Calculated properties

PBEsol+D3(BJ) predicts that CaAu2GaAl (#119) has a V/N of 19.3 Å³ per atom.
vdW-DF3-opt2 predicts that Ba2SrIn2 (#164) has a V/N of 41.4 Å³ per atom.
PET-OMAD-S (machine-learned potential) predicts that MgIn2Se4 (P-42m) has a V/N of 27.8 Å³ per atom.
GFN1-xTB (tight binding) predicts that SnSi3 (P-6m2) (+0.5% uniaxial strain along [0001]) has a V/N of 24.3 Å³ per atom.
PET-MAD-S 1.6 (machine-learned potential) gives Ga2Al2PN3 (R3m) a V/N of 12.7 Å³ per atom.
vdW-DF predicts that Hf2SnS4Se2 (#164) has a V/N of 25.9 Å³ per atom.
GFN1-xTB (tight binding) gives 3R-molybdenum(IV) selenide (+2.4% equibiaxial strain in (0001)) (remark: doubtful: it relaxed to a cell whose proportions differ from the given one's by over 8%) a V/N of 21.0 Å³ per atom.
DFT (PBEsol) gives Na2ZnSnSTe3 (#8) a V/N of 32.2 Å³ per atom.
DFT (PBEsol) predicts that PbCd3SeTe3 (#25) has a V/N of 35.3 Å³ per atom.
PET-OMat-S (machine-learned potential) gives MgCu2SiS4 (#121) (+0.75% equibiaxial strain in (001)) a V/N of 19.0 Å³ per atom. When unstrained MgCu2SiS4 (Pmn21) is measured, the volume is 18.83 Å³/atom (293 K, diffraction).
HSE06 hybrid DFT gives PtNi2Si4 (#166) (under an applied pressure of 3 GPa) a V/N of 13.3 Å³ per atom.
DFT (PBEsol) gives Ga2AlP3 (#119) (+0.75% equibiaxial strain in (001)) a V/N of 20.4 Å³ per atom.
DFT (PBEsol) gives Al4N3P (#215) (under an applied pressure of 16 GPa) a V/N of 11.6 Å³ per atom.
r2SCAN+rVV10 gives Pt2S2SeTe (#6) a V/N of 20.4 Å³ per atom.
OFR2 predicts that Co2AlSi2 (#164) has a V/N of 12.0 Å³ per atom.
r2SCAN50 predicts that LiYNiSi (F-43m) has a V/N of 14.7 Å³ per atom.
DFT (PBEsol) gives TiNbSi4 (#22) a V/N of 14.1 Å³ per atom.
AM05 predicts that ordered Hf0.5Ti0.5N (#141) has a V/N of 10.5 Å³ per atom.
DFT (PBEsol) predicts that V3Mo2 (#166) (under an applied pressure of 3 GPa) has a V/N of 13.6 Å³ per atom.
DFT (PBEsol) predicts that Y2CSe (#166) has a V/N of 19.5 Å³ per atom.
DFT (PBEsol) predicts that NiSn3Pb (#20) has a V/N of 24.2 Å³ per atom.
r2SCAN meta-GGA predicts that AlInWO6 (#149) has a V/N of 10.5 Å³ per atom.
SevenNet-0 (machine-learned potential) gives Al2Si2O7 (#12) a V/N of 10.1 Å³ per atom.
SevenNet-0 (machine-learned potential) gives CdBe7S5Se3 (#156) (+1% equibiaxial strain in (0001)) a V/N of 17.0 Å³ per atom.
r2SCAN meta-GGA predicts that TiFe2Pb (Fm-3m) has a V/N of 14.1 Å³ per atom.
DFT (PBEsol) gives Pb4Se5S3 (Cm) a V/N of 26.8 Å³ per atom.
MS2 gives CaZnSn (#186) a V/N of 23.2 Å³ per atom. In experiments on CaZnSn (P63mc), the volume is 23.86 Å³/atom (diffraction).
r2SCAN+rVV10 gives VMo2CrO6 (#146) a V/N of 9.7 Å³ per atom.
rigid-ion Morse (force field) predicts that Mg2ZnO3 (P3m1) has a V/N of 11.9 Å³ per atom.
DFT-LDA predicts that GaAlB2P4 (#38) has a V/N of 15.4 Å³ per atom.
SG4 gives bismuth oxytelluride (#139) a V/N of 19.7 Å³ per atom.
EAM (force field) predicts that WPt3Cu2 (#123) (remark: doubtful: it relaxed to a cell whose proportions differ from the given one's by over 8%) has a V/N of 14.1 Å³ per atom.